Computed values

[Boltzmann equation in r²SCAN] CaSc2Te4 (C2/m), temperature: 300: isotropic average of the lattice thermal conductivity tensor at 300 K (Boltzmann transport, r2SCAN meta-GGA) = 3.00 W m⁻¹ K⁻¹, lowest directional κ_L at 300 K (r2SCAN) = 1.97 W m⁻¹ K⁻¹, κ_ph anisotropy ratio (max/min, 300 K, r2SCAN-BTE) = 2.07, average phonon broadening relative to mode frequency at 300 K from the BTE with the r2SCAN functional = 2.05 %, Wigner coherence term as a fraction of the total lattice thermal conductivity at 300 K (r2SCAN, Boltzmann transport) = 3.57 %
[Boltzmann equation in r²SCAN+rVV10] CuMg2InS4 (Pmn21), temperature: 300, grain: 20: isotropic average of the lattice thermal conductivity tensor at 300 K (Boltzmann transport, r2SCAN meta-GGA) = 6.33 W m⁻¹ K⁻¹, smallest eigenvalue of the κ_L tensor at 300 K (r2SCAN-BTE) = 5.42 W m⁻¹ K⁻¹, κ_ph anisotropy ratio (max/min, 300 K, r2SCAN-BTE) = 1.30, average phonon broadening relative to mode frequency at 300 K from the BTE with the r2SCAN functional = 2.07 %, Wigner coherence term as a fraction of the total lattice thermal conductivity at 300 K (r2SCAN, Boltzmann transport) = 2.81 %, direction-averaged lattice thermal conductivity κ_L for 20 nm grains at 300 K from dispersion-corrected r2SCAN = 1.69 W m⁻¹ K⁻¹
[Boltzmann equation in r²SCAN+D4] Sb8Te9 (R-3m) (remark: without scattering by electrons): isotropic average of the lattice thermal conductivity tensor at 300 K (Boltzmann transport, r2SCAN meta-GGA) = 1.36 W m⁻¹ K⁻¹
[Boltzmann equation in r²SCAN+rVV10] Be5Te3Se2 (C2), temperature: 300: isotropic average of the lattice thermal conductivity tensor at 300 K (Boltzmann transport, r2SCAN meta-GGA) = 38.04 W m⁻¹ K⁻¹, smallest eigenvalue of the κ_L tensor at 300 K (r2SCAN-BTE) = 35.50 W m⁻¹ K⁻¹, κ_ph anisotropy ratio (max/min, 300 K, r2SCAN-BTE) = 1.14, average phonon broadening relative to mode frequency at 300 K from the BTE with the r2SCAN functional = 0.25 %, Wigner coherence term as a fraction of the total lattice thermal conductivity at 300 K (r2SCAN, Boltzmann transport) = 0.25 %
[Boltzmann equation in r²SCAN] Mg2SbN3 (C2/m), temperature: 300, grain: 20: isotropic average of the lattice thermal conductivity tensor at 300 K (Boltzmann transport, r2SCAN meta-GGA) = 14.14 W m⁻¹ K⁻¹, smallest eigenvalue of the κ_L tensor at 300 K (r2SCAN-BTE) = 12.87 W m⁻¹ K⁻¹, κ_ph anisotropy ratio (max/min, 300 K, r2SCAN-BTE) = 1.17, average phonon broadening relative to mode frequency at 300 K from the BTE with the r2SCAN functional = 1.44 %, r2SCAN orientationally averaged lattice thermal conductivity κ_lat for 20 nm grains at 300 K = 4.05 W m⁻¹ K⁻¹
[Boltzmann equation in r²SCAN] Ag2GaBS4 (I-4): isotropic average of the lattice thermal conductivity tensor at 300 K (Boltzmann transport, r2SCAN meta-GGA) = 0.91 W m⁻¹ K⁻¹, smallest eigenvalue of the κ_L tensor at 300 K (r2SCAN-BTE) = 0.75 W m⁻¹ K⁻¹, κ_ph anisotropy ratio (max/min, 300 K, r2SCAN-BTE) = 1.32, average phonon broadening relative to mode frequency at 300 K from the BTE with the r2SCAN functional = 3.60 %, Wigner coherence term as a fraction of the total lattice thermal conductivity at 300 K (r2SCAN, Boltzmann transport) = 15.29 %
[Boltzmann equation in r²SCAN+rVV10] In2Te2S (Cc), temperature: 300: isotropic average of the lattice thermal conductivity tensor at 300 K (Boltzmann transport, r2SCAN meta-GGA) = 2.28 W m⁻¹ K⁻¹, smallest eigenvalue of the κ_L tensor at 300 K (r2SCAN-BTE) = 1.74 W m⁻¹ K⁻¹, κ_ph anisotropy ratio (max/min, 300 K, r2SCAN-BTE) = 1.68, average phonon broadening relative to mode frequency at 300 K from the BTE with the r2SCAN functional = 1.84 %, Wigner coherence term as a fraction of the total lattice thermal conductivity at 300 K (r2SCAN, Boltzmann transport) = 2.26 %
[Boltzmann equation in r²SCAN] Al6C3N2 (R-3m), temperature: 300, grain: 20: isotropic average of the lattice thermal conductivity tensor at 300 K (Boltzmann transport, r2SCAN meta-GGA) = 24.22 W m⁻¹ K⁻¹, smallest eigenvalue of the κ_L tensor at 300 K (r2SCAN-BTE) = 22.33 W m⁻¹ K⁻¹, κ_ph anisotropy ratio (max/min, 300 K, r2SCAN-BTE) = 1.13, average phonon broadening relative to mode frequency at 300 K from the BTE with the r2SCAN functional = 1.25 %, Wigner coherence term as a fraction of the total lattice thermal conductivity at 300 K (r2SCAN, Boltzmann transport) = 2.39 %, r2SCAN orientationally averaged lattice thermal conductivity κ_lat for 20 nm grains at 300 K = 9.38 W m⁻¹ K⁻¹
[Boltzmann equation in r²SCAN] Mg2GaSbO6 (R3), temperature: 300: isotropic average of the lattice thermal conductivity tensor at 300 K (Boltzmann transport, r2SCAN meta-GGA) = 10.97 W m⁻¹ K⁻¹, lowest directional κ_L at 300 K (r2SCAN) = 10.31 W m⁻¹ K⁻¹, κ_ph anisotropy ratio (max/min, 300 K, r2SCAN-BTE) = 1.10, average phonon broadening relative to mode frequency at 300 K from the BTE with the r2SCAN functional = 1.41 %, Wigner coherence term as a fraction of the total lattice thermal conductivity at 300 K (r2SCAN, Boltzmann transport) = 2.93 %
[Boltzmann equation in r²SCAN] Sc2HfN3 (Immm), temperature: 300 (remark: without scattering by electrons; metallic, and in good metals electrons carry most of the heat; the lattice part leaves out scattering by electrons, so may be too high): isotropic average of the lattice thermal conductivity tensor at 300 K (Boltzmann transport, r2SCAN meta-GGA) = 24.91 W m⁻¹ K⁻¹, smallest eigenvalue of the κ_L tensor at 300 K (r2SCAN-BTE) = 21.01 W m⁻¹ K⁻¹, κ_ph anisotropy ratio (max/min, 300 K, r2SCAN-BTE) = 1.49
[Boltzmann equation in r²SCAN] AgZnInTe3 (C222), temperature: 300: isotropic average of the lattice thermal conductivity tensor at 300 K (Boltzmann transport, r2SCAN meta-GGA) = 2.16 W m⁻¹ K⁻¹, smallest eigenvalue of the κ_L tensor at 300 K (r2SCAN-BTE) = 1.84 W m⁻¹ K⁻¹, κ_ph anisotropy ratio (max/min, 300 K, r2SCAN-BTE) = 1.27, average phonon broadening relative to mode frequency at 300 K from the BTE with the r2SCAN functional = 2.58 %, Wigner coherence term as a fraction of the total lattice thermal conductivity at 300 K (r2SCAN, Boltzmann transport) = 4.99 %
[Boltzmann equation in r²SCAN] AgZnGaSe3 (C2221), temperature: 300: isotropic average of the lattice thermal conductivity tensor at 300 K (Boltzmann transport, r2SCAN meta-GGA) = 1.58 W m⁻¹ K⁻¹, smallest eigenvalue of the κ_L tensor at 300 K (r2SCAN-BTE) = 1.31 W m⁻¹ K⁻¹, κ_ph anisotropy ratio (max/min, 300 K, r2SCAN-BTE) = 1.38, average phonon broadening relative to mode frequency at 300 K from the BTE with the r2SCAN functional = 3.10 %, Wigner coherence term as a fraction of the total lattice thermal conductivity at 300 K (r2SCAN, Boltzmann transport) = 9.67 %
[Boltzmann equation in r²SCAN+rVV10] Ga4GeSb2Se (I-4), temperature: 300: isotropic average of the lattice thermal conductivity tensor at 300 K (Boltzmann transport, r2SCAN meta-GGA) = 10.55 W m⁻¹ K⁻¹, smallest eigenvalue of the κ_L tensor at 300 K (r2SCAN-BTE) = 9.47 W m⁻¹ K⁻¹, κ_ph anisotropy ratio (max/min, 300 K, r2SCAN-BTE) = 1.17, mean fractional phonon linewidth ⟨Γ/ω⟩ at T = 300 K from vdW-corrected r²SCAN = 0.9 %
[Boltzmann equation in r²SCAN+rVV10] Si2Se (Cmcm), temperature: 300, grain: 1 (remark: without scattering by electrons): isotropic average of the lattice thermal conductivity tensor at 300 K (Boltzmann transport, r2SCAN meta-GGA) = 20.21 W m⁻¹ K⁻¹, smallest eigenvalue of the κ_L tensor at 300 K (r2SCAN-BTE) = 2.02 W m⁻¹ K⁻¹, κ_ph anisotropy ratio (max/min, 300 K, r2SCAN-BTE) = 15.71, direction-averaged κ_L (r2SCAN, phonon BTE, 300 K, grain size 1 nm) = 0.849 W m⁻¹ K⁻¹
[Boltzmann equation in r²SCAN] ordered Mg0.5Hg0.5Se (I-42d), temperature: 300, grain: 20: isotropic average of the lattice thermal conductivity tensor at 300 K (Boltzmann transport, r2SCAN meta-GGA) = 0.71 W m⁻¹ K⁻¹, smallest eigenvalue of the κ_L tensor at 300 K (r2SCAN-BTE) = 0.67 W m⁻¹ K⁻¹, κ_ph anisotropy ratio (max/min, 300 K, r2SCAN-BTE) = 1.16, average phonon broadening relative to mode frequency at 300 K from the BTE with the r2SCAN functional = 5.22 %, Wigner coherence term as a fraction of the total lattice thermal conductivity at 300 K (r2SCAN, Boltzmann transport) = 15.25 %, r2SCAN orientationally averaged lattice thermal conductivity κ_lat for 20 nm grains at 300 K = 0.413 W m⁻¹ K⁻¹
[Boltzmann equation in r²SCAN] ordered Hg0.25Cd0.75Te (P-43m), temperature: 300: isotropic average of the lattice thermal conductivity tensor at 300 K (Boltzmann transport, r2SCAN meta-GGA) = 1.46 W m⁻¹ K⁻¹, smallest eigenvalue of the κ_L tensor at 300 K (r2SCAN-BTE) = 1.46 W m⁻¹ K⁻¹, κ_ph anisotropy ratio (max/min, 300 K, r2SCAN-BTE) = 1.00, mean relative phonon linewidth at 300 K (r2SCAN) = 4.1 %, wave-like tunneling fraction of the lattice thermal conductivity at 300 K calculated with r2SCAN = 6.38 %
[Boltzmann equation in r²SCAN] Y3GaSe2 (C2/m), temperature: 300, grain: 20 (remark: without scattering by electrons; metallic, and in good metals electrons carry most of the heat; the lattice part leaves out scattering by electrons, so may be too high): isotropic average of the lattice thermal conductivity tensor at 300 K (Boltzmann transport, r2SCAN meta-GGA) = 11.97 W m⁻¹ K⁻¹, smallest eigenvalue of the κ_L tensor at 300 K (r2SCAN-BTE) = 10.58 W m⁻¹ K⁻¹, κ_ph anisotropy ratio (max/min, 300 K, r2SCAN-BTE) = 1.25, r2SCAN orientationally averaged lattice thermal conductivity κ_lat for 20 nm grains at 300 K = 4.56 W m⁻¹ K⁻¹
[Boltzmann equation in r²SCAN] ZnSiAsP (Cc), temperature: 300: isotropic average of the lattice thermal conductivity tensor at 300 K (Boltzmann transport, r2SCAN meta-GGA) = 22.59 W m⁻¹ K⁻¹, smallest eigenvalue of the κ_L tensor at 300 K (r2SCAN-BTE) = 21.08 W m⁻¹ K⁻¹, κ_ph anisotropy ratio (max/min, 300 K, r2SCAN-BTE) = 1.14, mean relative phonon linewidth at 300 K (r2SCAN) = 0.7 %, Wigner coherence term as a fraction of the total lattice thermal conductivity at 300 K (r2SCAN, Boltzmann transport) = 0.30 %
[Boltzmann equation in r²SCAN+rVV10] Hg2ZnSe3 (Imm2), temperature: 300 (remark: without scattering by electrons): isotropic average of the lattice thermal conductivity tensor at 300 K (Boltzmann transport, r2SCAN meta-GGA) = 0.59 W m⁻¹ K⁻¹, smallest eigenvalue of the κ_L tensor at 300 K (r2SCAN-BTE) = 0.43 W m⁻¹ K⁻¹, κ_ph anisotropy ratio (max/min, 300 K, r2SCAN-BTE) = 2.02
[Boltzmann equation in r²SCAN+rVV10] Zn2SiSe4 (I-42m), temperature: 300, grain: 20: isotropic average of the lattice thermal conductivity tensor at 300 K (Boltzmann transport, r2SCAN meta-GGA) = 7.69 W m⁻¹ K⁻¹, smallest eigenvalue of the κ_L tensor at 300 K (r2SCAN-BTE) = 6.53 W m⁻¹ K⁻¹, κ_ph anisotropy ratio (max/min, 300 K, r2SCAN-BTE) = 1.53, average phonon broadening relative to mode frequency at 300 K from the BTE with the r2SCAN functional = 0.98 %, Wigner coherence term as a fraction of the total lattice thermal conductivity at 300 K (r2SCAN, Boltzmann transport) = 1.06 %, direction-averaged κ_L (r2SCAN, phonon BTE, 300 K, grain size 20 nm) = 1.87 W m⁻¹ K⁻¹
[Boltzmann equation in r²SCAN] CuMnGaS3 (I-42d), temperature: 300 (remark: without scattering by spins): isotropic average of the lattice thermal conductivity tensor at 300 K (Boltzmann transport, r2SCAN meta-GGA) = 7.08 W m⁻¹ K⁻¹, smallest eigenvalue of the κ_L tensor at 300 K (r2SCAN-BTE) = 5.76 W m⁻¹ K⁻¹, κ_ph anisotropy ratio (max/min, 300 K, r2SCAN-BTE) = 1.34
[Boltzmann equation in r²SCAN] thortveitite-type scandium disilicate, temperature: 300: isotropic average of the lattice thermal conductivity tensor at 300 K (Boltzmann transport, r2SCAN meta-GGA) = 9.91 W m⁻¹ K⁻¹, lowest directional κ_L at 300 K (r2SCAN) = 9.26 W m⁻¹ K⁻¹, κ_ph anisotropy (most conductive over least conductive direction) at T = 300 K in r2SCAN = 1.16, mean relative phonon linewidth at 300 K (r2SCAN) = 1.7 %, Wigner coherence term as a fraction of the total lattice thermal conductivity at 300 K (r2SCAN, Boltzmann transport) = 4.18 % [measured: thermal conductivity 9.3 W/(m K) (polycrystal, 295 K, steady-state thermoreflectance)]
[Boltzmann equation in r²SCAN+rVV10] Sr2SiS4 (P21), temperature: 300: isotropic average of the lattice thermal conductivity tensor at 300 K (Boltzmann transport, r2SCAN meta-GGA) = 0.66 W m⁻¹ K⁻¹, smallest eigenvalue of the κ_L tensor at 300 K (r2SCAN-BTE) = 0.52 W m⁻¹ K⁻¹, κ_ph anisotropy ratio (max/min, 300 K, r2SCAN-BTE) = 1.50, average phonon broadening relative to mode frequency at 300 K from the BTE with the r2SCAN functional = 6.95 %, Wigner coherence term as a fraction of the total lattice thermal conductivity at 300 K (r2SCAN, Boltzmann transport) = 32.04 %
[Boltzmann equation in r²SCAN+rVV10] GeSiTe3 (R-3), temperature: 300 (remark: relaxed again to a c axis 10% shorter than its try's): isotropic average of the lattice thermal conductivity tensor at 300 K (Boltzmann transport, r2SCAN meta-GGA) = 0.86 W m⁻¹ K⁻¹, lowest directional κ_L at 300 K (r2SCAN) = 0.44 W m⁻¹ K⁻¹, κ_ph anisotropy (most conductive over least conductive direction) at T = 300 K in r2SCAN = 2.41, mean relative phonon linewidth at 300 K (r2SCAN) = 2.0 %, Wigner coherence term as a fraction of the total lattice thermal conductivity at 300 K (r2SCAN, Boltzmann transport) = 8.00 %
[Boltzmann equation in r²SCAN] ordered Ge0.5Si0.5O2 (P3121), temperature: 300, grain: 20: isotropic average of the lattice thermal conductivity tensor at 300 K (Boltzmann transport, r2SCAN meta-GGA) = 6.41 W m⁻¹ K⁻¹, smallest eigenvalue of the κ_L tensor at 300 K (r2SCAN-BTE) = 4.78 W m⁻¹ K⁻¹, κ_ph anisotropy ratio (max/min, 300 K, r2SCAN-BTE) = 2.02, average phonon broadening relative to mode frequency at 300 K from the BTE with the r2SCAN functional = 1.60 %, Wigner coherence term as a fraction of the total lattice thermal conductivity at 300 K (r2SCAN, Boltzmann transport) = 6.00 %, r2SCAN orientationally averaged lattice thermal conductivity κ_lat for 20 nm grains at 300 K = 2.61 W m⁻¹ K⁻¹
[Boltzmann equation in r²SCAN] Zn3BeS4 (I-42m), temperature: 300: isotropic average of the lattice thermal conductivity tensor at 300 K (Boltzmann transport, r2SCAN meta-GGA) = 18.86 W m⁻¹ K⁻¹, smallest eigenvalue of the κ_L tensor at 300 K (r2SCAN-BTE) = 18.45 W m⁻¹ K⁻¹, κ_ph anisotropy ratio (max/min, 300 K, r2SCAN-BTE) = 1.07, mean relative phonon linewidth at 300 K (r2SCAN) = 0.7 %, wave-like tunneling fraction of the lattice thermal conductivity at 300 K calculated with r2SCAN = 0.55 %
[Boltzmann equation in r²SCAN+rVV10] BeAl2SiN4 (Pc), temperature: 300: isotropic average of the lattice thermal conductivity tensor at 300 K (Boltzmann transport, r2SCAN meta-GGA) = 120.10 W m⁻¹ K⁻¹, smallest eigenvalue of the κ_L tensor at 300 K (r2SCAN-BTE) = 105.95 W m⁻¹ K⁻¹, κ_ph anisotropy ratio (max/min, 300 K, r2SCAN-BTE) = 1.21, average phonon broadening relative to mode frequency at 300 K from the BTE with the r2SCAN functional = 0.21 %, Wigner coherence term as a fraction of the total lattice thermal conductivity at 300 K (r2SCAN, Boltzmann transport) = 0.16 %
[Boltzmann equation in r²SCAN+rVV10] ScInTe3 (R3m), temperature: 300: isotropic average of the lattice thermal conductivity tensor at 300 K (Boltzmann transport, r2SCAN meta-GGA) = 4.14 W m⁻¹ K⁻¹, smallest eigenvalue of the κ_L tensor at 300 K (r2SCAN-BTE) = 1.28 W m⁻¹ K⁻¹, κ_ph anisotropy ratio (max/min, 300 K, r2SCAN-BTE) = 4.35, average phonon broadening relative to mode frequency at 300 K from the BTE with the r2SCAN functional = 1.25 %, Wigner coherence term as a fraction of the total lattice thermal conductivity at 300 K (r2SCAN, Boltzmann transport) = 1.01 %
[Boltzmann equation in r²SCAN+rVV10] Cu2BeSiTe4 (I-4), temperature: 300: isotropic average of the lattice thermal conductivity tensor at 300 K (Boltzmann transport, r2SCAN meta-GGA) = 12.59 W m⁻¹ K⁻¹, smallest eigenvalue of the κ_L tensor at 300 K (r2SCAN-BTE) = 12.20 W m⁻¹ K⁻¹, κ_ph anisotropy ratio (max/min, 300 K, r2SCAN-BTE) = 1.05, average phonon broadening relative to mode frequency at 300 K from the BTE with the r2SCAN functional = 0.90 %, Wigner coherence term as a fraction of the total lattice thermal conductivity at 300 K (r2SCAN, Boltzmann transport) = 0.00 %
[Boltzmann equation in r²SCAN] Cu2SnSe2S (Cc), temperature: 300 (remark: without scattering by electrons): isotropic average of the lattice thermal conductivity tensor at 300 K (Boltzmann transport, r2SCAN meta-GGA) = 6.31 W m⁻¹ K⁻¹, smallest eigenvalue of the κ_L tensor at 300 K (r2SCAN-BTE) = 6.02 W m⁻¹ K⁻¹, κ_ph anisotropy ratio (max/min, 300 K, r2SCAN-BTE) = 1.12
[Boltzmann equation in r²SCAN+rVV10] CuHg2AlTe4 (I-42m), temperature: 300, grain: 50: isotropic average of the lattice thermal conductivity tensor at 300 K (Boltzmann transport, r2SCAN meta-GGA) = 1.43 W m⁻¹ K⁻¹, smallest eigenvalue of the κ_L tensor at 300 K (r2SCAN-BTE) = 0.95 W m⁻¹ K⁻¹, κ_ph anisotropy ratio (max/min, 300 K, r2SCAN-BTE) = 1.76, average phonon broadening relative to mode frequency at 300 K from the BTE with the r2SCAN functional = 4.06 %, Wigner coherence term as a fraction of the total lattice thermal conductivity at 300 K (r2SCAN, Boltzmann transport) = 5.71 %, direction-averaged lattice thermal conductivity κ_L for 50 nm grains at 300 K from dispersion-corrected r2SCAN = 0.900 W m⁻¹ K⁻¹
[Boltzmann equation in r²SCAN+rVV10] chalcopyrite BeSnP2, temperature: 300: isotropic average of the lattice thermal conductivity tensor at 300 K (Boltzmann transport, r2SCAN meta-GGA) = 35.26 W m⁻¹ K⁻¹, smallest eigenvalue of the κ_L tensor at 300 K (r2SCAN-BTE) = 32.55 W m⁻¹ K⁻¹, κ_ph anisotropy ratio (max/min, 300 K, r2SCAN-BTE) = 1.13, average phonon broadening relative to mode frequency at 300 K from the BTE with the r2SCAN functional = 0.29 %, Wigner coherence term as a fraction of the total lattice thermal conductivity at 300 K (r2SCAN, Boltzmann transport) = 0.37 %